Simulation summary

We ran TM on hexagonal WMo2Se2Te4 (P-6m2) and found that its calculated maximum gap around the Fermi energy is 0.566 eV and its calculated ε(lowest unoccupied) − ε(highest occupied) is 0.566 eV.
In experiments on undoped Zn3WN4 (Pmn21), the band gap is 4.0 eV (powder, diffuse reflectance). When Zn-site Au (site 2 of 2) in wurtzite-derived Zn3WN4 (1 in 12) is calculated with r²SCAN0, the calculated maximum gap around the Fermi energy is 2.316 eV, the calculated ε(lowest unoccupied) − ε(highest occupied) is 1.817 eV, the total spin magnetic moment of the cell is 1 μ_B and the largest local spin magnetic moment μ_spin is 0.322 μ_B.